DFT results

Task: estimate the DFT (PBEsol) result for the (110) surface of PdPt2Ni in Pmmm (8.9 Å film) (remark: doubtful: it includes the strain energy of another functional's geometry).
Answer: surface energy 1.89 J/m²

Task: estimate the DFT (LDA) result for hexagonal TaN(10$\bar{1}$0) surface in P$\bar{6}$2m (film 12.0 angstroms in thickness).
Answer: density of states within about 0.2 eV of the Fermi level 0.339 states/eV per atom

Q: What does HSE06@PBE give for a two-dimensional (2D) nanosheet of β-MgCl$_{2}$ in P$\bar{3}$m1 (4 monolayers)?
A: The calculated band gap is 7.03 eV.
When bulk MgCl2 (R-3m) is measured, the band gap is 9.2 eV.

Q: What does PBE+D3(BJ) give for GaAsP2 in Cm?
A: The formation energy is -0.03 eV per atom.

Task: estimate the DFT (PBEsol) result for orthorhombic AlGaN$_{2}$(100) surface in Pmn2$_{1}$ (film 9.4 angstroms in thickness).
Answer: electron affinity 3.50 eV

Task: estimate the DFT (PBE) result for monoclinic Al$_{2}$In$_{3}$P$_{3}$As$_{2}$ in Cm.
Answer: volume 25.1 Å³ per atom

Task: estimate the DFT (PBEsol) result for tetragonal Fe$_{2}$Si(001) surface in I4/mmm (film 8.8 angstroms in thickness).
Answer: work function 4.64 eV

Task: estimate the DFT (r2SCAN) result for Zr2Ag in I4/mmm.
Answer: density of states within about 0.2 eV of the Fermi level 0.531 states/eV per atom and mean Fermi velocity 4.369 10⁵ m/s

Task: estimate the DFT (PBE) result for tetragonal AuNa$_{2}$ in I4/mcm.
Answer: lattice constant a 7.374 Å, lattice constant c 5.670 Å, density 5.235 g/cm³, mean distance to the nearest neighbour 2.996 Å and shortest distance between two atoms 2.835 Å
As measured, it has a = 7.417, c = 5.522 Å (CuAl2 type).

Q: What does PET-OMat-S (machine-learned potential) give for orthorhombic PbZrPBr in Pmn2$_{1}$ (remark: doubtful: it includes the strain energy of another functional's geometry)?
A: The formation energy is -0.71 eV per atom.

Q: What does DFT (PBEsol) give for monoclinic HfSi$_{2}$N$_{4}$ in P2$_{1}$/m?
A: The volume is 12.2 Å³ per atom.

Task: estimate the WC result for a two-dimensional (2D) nanosheet of BiSbTe$_{3}$.
Answer: electron affinity 4.49 eV

Task: estimate the PET-OMat-S (machine-learned potential) result for hexagonal MoHfN$_{2}$(11$\bar{2}$0) surface in P$\bar{6}$m2 (film 10.8 angstroms in thickness).
Answer: surface energy 1.40 J/m²

Task: estimate the DFT (PBEsol) result for Pb substituting for Mg in trigonal Mg$_{2}$Au$_{3}$ in P$\bar{3}$m1 (doped with 25% lead).
Answer: density of states within about 0.4 eV of the Fermi level 0.332 states/eV per atom

Q: What does PBE+D3(BJ) give for a two-dimensional (2D) nanosheet of 2H ε-GaSe (4 monolayers)?
A: The ionization potential is 5.19 eV.
Experiment gives GaSe (P-6m2) an ionisation energy of 5.4 eV (ultraviolet photoemission in ultrahigh vacuum).

Task: estimate the DFT (PBE) result for a neutral Se-on-Cu antisite in CuSe2 in Pnnm (24-atom cell, Se-rich) (remark: doubtful: it includes the strain energy of another functional's geometry).
Answer: formation energy 1.80 eV